First-principles data

crystal & symmetry & case & theory & result & experiment \\
\hline
L12 Pd$_{3}$Ti & Pm-3m, #221 & (111) biaxial strain, ε = +2.4% & optB88-vdW & average volume per atom 16 Å³ per atom & unstrained Pd3Ti (Pm-3m): volume 13.94 Å³/atom (diffraction) \\
CuPtCo$_{2}$ & P4mm, #99 & using the Co$_{2}$NiCu cell parameters & PBEsol+DMFT & maximum long-time d-shell magnetic moment in the paramagnetic phase 0.700 μ_B; largest instantaneous d-shell magnetic moment 1.572 μ_B; mass enhancement factor 1.862 & - \\